## Pb₂ZrRuO₆ (space group #38)
SevenNet-l3i5 (machine-learned potential) results
formation energy: -1.64 eV per atom

## Td-WSe₂ (space group #31)
MACE-MPA-0 (machine-learned potential) results
remark: doubtful: it includes the strain energy of another functional's geometry
formation energy: -0.46 eV per atom
expt.: WSe2 (P63/mmc): formation enthalpy -185.3 kJ/mol (298 K)

## In4SbAs2P (space group P-42m)
PET-OMat-S (machine-learned potential) results
formation energy: -0.18 eV per atom

## Cs₂PbF₆ (space group #225)
PBE results
formation energy: -2.42 eV per atom

## Fe5Cu3 (space group I4/mmm)
PBE results
formation energy: 0.14 eV per atom

## ordered AlSe₀.₇₅S₀.₂₅, nanosheet
PET-MAD-S 1.6 (machine-learned potential) results
formation energy: -0.87 eV per atom

## K₂Sn₂Se₅ (space group #15)
SCAN results
formation energy: -0.81 eV per atom

## HfVSi₂ (space group #65)
r2SCAN results
remark: doubtful: it includes the strain energy of another functional's geometry
formation energy: -0.30 eV per atom

## ordered MoS₁.₅Se₀.₂₅Te₀.₂₅ (space group #156)
LDA results
remark: doubtful: it includes the strain energy of another functional's geometry
formation energy: -0.91 eV per atom

## MoSSe (space group #187)
LDA results
remark: doubtful: it includes the strain energy of another functional's geometry
formation energy: -0.90 eV per atom

## Rh₃PtNi₂Al₆ (space group #99)
r2SCAN+rVV10 results
formation energy: -0.95 eV per atom

## PbSrHfTiO₆ (space group #216)
LAK results
remark: doubtful: it includes the strain energy of another functional's geometry
formation energy: -3.19 eV per atom

## LiAg₃V₄O₁₂ (space group #8)
PBE+U results
formation energy: -1.91 eV per atom

## RbWP2F (space group P4/mmm)
PBE results
formation energy: -0.54 eV per atom

## Ca₂Cr₂Rh₃C₄ (space group #69)
PBE results
formation energy: -0.08 eV per atom

## YCu₄Al₈ (space group #139)
PBE results
formation energy: -0.32 eV per atom